Computed values

## Ta5Mn4Fe [P4/mmm], (110) surface, 8.6 Å film
HISS results
density of states N(E) averaged over approximately E$_{F}$ ± 0.2 eV: 0.298 states/eV per atom
spin polarization near the Fermi level: -6.62 %
highest spin moment of any atom: 3.791 μB

## orthorhombic Mg-Sc-Zr compound MgScZr$_{2}$ [Pmm2, orthorhombic], neutral Zr-site vacancy (VZr) (next to 2 Mg, 4 Sc and 6 Zr), simulation box of 32 atoms
LDA results
density of states N(E) averaged over approximately E$_{F}$ ± 0.4 eV: 1.234 states/eV per atom

## trigonal S$_{4}$Se$_{2}$Sn$_{2}$Ta [P-3m1, trigonal], Ga substituting for Sn (GaSn), 1 out of 8
HSE06+D3(BJ) results
density of states N(E) averaged over approximately E$_{F}$ ± 0.4 eV: 0.255 states/eV per atom

## Co4Pt3Mn2 [C2/m]
r²SCAN results
remark: doubtful: it relaxed to a cell whose proportions differ from the given one's by over 8%
computed bandgap energy: 0.00 eV

## α-tantalum metal
r2SCAN+SOC results
V/N: 18.0 A^3/atom
measured: volume 18.06 Å³/atom (diffraction)

## monoclinic TiVSi$_{4}$ (titanium vanadium silicide) [C2/m, monoclinic], neutral Si-site vacancy ($\mathrm{v_{Si}}$) (next to 4 Si, 1 Ti and 3 V), simulation box of 36 atoms
LDA results
density of states N(E) averaged over approximately E$_{F}$ ± 0.4 eV: 0.404 states/eV per atom

## MgCd5Se4Te2 [P3m1], P substituting for Se (site 3 of 4), 1 in 12
r²SCAN results
unit-cell edge length a: 4.389 angstrom
unit-cell edge length c: 21.77 angstrom
mean dopant–neighbour distance over the 4 closest atoms: 2.509 angstrom
volumetric strain based on volume per atom: -0.918 %

## Nb5IrRh4 [P4/mmm], (101) surface, 8.4 Å film
r²SCAN results
computed bandgap energy: 0.00 eV

## monoclinic Hf$_{2}$ZrSnSe$_{8}$ (hafnium zirconium tin selenide) [P2/m, monoclinic]
rVV10 results
density of states N(E) averaged over approximately E$_{F}$ ± 0.4 eV: 0.228 states/eV per atom

## tetragonal Pb$_{4}$CdS$_{5}$ (lead cadmium sulfide) [I4/m, tetragonal]
r²SCAN results
computed minimum vertical band gap: 1.297 eV

## Ba-Sr-Au compound BaSr$_{2}$Au$_{6}$, (10-10) surface slab, thickness ≈ 7 Å, indexed as {11-20} in the underlying hexagonal cell, Pt substituted for the outermost Au
LDA results
vacuum work function: 4.26 eV

## monoclinic K$_{2}$PbHfSe$_{4}$ (potassium lead hafnium selenide) [P2/m, monoclinic], Y substituting for Hf (YHf), 1 out of 4
HSE06 results
computed maximum gap around the Fermi energy: 1.486 eV
computed electronic gap between occupied and empty levels: 0.000 eV